In<sub>2</sub>Ga<sub>3</sub>P<sub>4</sub>As in Cm was studied in vdW-DF-cx, where its calculated band gap equals 0.86 eV.
Cu<sub>4</sub>CoSi<sub>2</sub>S<sub>7</sub> in C2 was studied in PBE0-1/3 (remark: not the ground state), where its calculated band gap equals 3.52 eV.
zinc-blende BeS in F-43m (-2% biaxial strain in the (001) plane) was studied in LDA (VWN), where its calculated band gap equals 2.69 eV. Measurements on unstrained BeS (F-43m) find a band gap of 5.5 eV.
C6H8N2O2 in P21/c (+2.4% biaxial strain in the (001) plane) was studied in RS-DDH, where its calculated band gap equals 4.50 eV.
Li<sub>2</sub>HgGeS<sub>2</sub>Se<sub>2</sub> in Fmm2 (+2% (001) biaxial strain) was studied in evGW0@r2SCAN, where its calculated band gap equals 2.55 eV.
Within GGA-PBEsol, Y<sub>3</sub>PdZn<sub>2</sub> in P4/mmm (uniaxial [001] strain of -1.2%) is found to have a calculated band gap of 0.00 eV.
V<sub>2</sub>CSb in P6<sub>3</sub>/mmc (+1.5% (0001) biaxial strain) was studied in PBEsol+DMFT, where its calculated band gap equals 0.00 eV.
Within r2SCAN+D3(BJ), alpha-tetrafluoromethane in C2/c (+1% (001) biaxial strain) is found to have a calculated band gap of 10.44 eV.
ordered Hg<sub>0.75</sub>Zn<sub>0.25</sub>S in P-43m (P-43m ordered phase) was studied in HSE, where its calculated band gap equals 1.04 eV.
Within HSE, ordered SrS<sub>0.2</sub>Se<sub>0.8</sub> in Immm is found to have a calculated band gap of 3.14 eV.
V<sub>8</sub>O<sub>15</sub> in P-1 was studied in HSE (remark: doubtful), where its calculated band gap equals 0.70 eV.
Within TASK, Ti<sub>2</sub>Ta<sub>2</sub>Nb<sub>2</sub>C<sub>3</sub> in C2/m (uniaxial [100] strain of -0.75%) is found to have a calculated band gap of 0.00 eV.
Within WC, Ir<sub>3</sub>Ni in P4/mmm is found to have a calculated band gap of 0.00 eV.
Li2O in Pnma (at 12 GPa) was studied in DD-RSH-CAM, where its calculated band gap equals 10.83 eV. In the lab, Li2O (Fm-3m) at ambient pressure shows a band gap of 8.0 eV.
C8H8O2Te2 in P-1 (+1% biaxial strain in the (001) plane, other dimensions held) was studied in HSE06+D3, where its calculated band gap equals 1.24 eV.
Within GGA-PBEsol, Li2InScSSe3 in P1 (on the lattice of Li2InAlSSe3) is found to have a calculated band gap of 2.23 eV.
Within r2SCAN+D3(BJ), AsSeBr in P3m1 is found to have a calculated band gap of 1.25 eV.
Within HSE, MgHg<sub>2</sub>SSe<sub>2</sub> in P3m1 (at the lattice parameters of MgCd<sub>2</sub>SSe<sub>2</sub>) is found to have a calculated band gap of 0.00 eV.
HfFeAl5 in P4/mmm (-2.4% biaxial strain in the (110) plane) was studied in rMS-RPBEl, where its calculated band gap equals 0.00 eV.
carbon ditelluride (CTe<sub>2</sub>) in Pnma was studied in rVV10, where its calculated band gap equals 0.46 eV.
Within WC, RbCuC<sub>2</sub> in P4<sub>2</sub>/mmc is found to have a calculated band gap of 2.08 eV.
Within r2SCAN+SOC, MgZn4S3Se2 in Imm2 is found to have a calculated band gap of 2.32 eV.
Within HSE, HfIrSb in P-42m is found to have a calculated band gap of 0.00 eV.
bismuth monotelluride (BiTe) in Fm-3m (+1.5% biaxial strain parallel to (001), zero out-of-plane strain) was studied in r2SCAN+D3(BJ), where its calculated band gap equals 0.00 eV.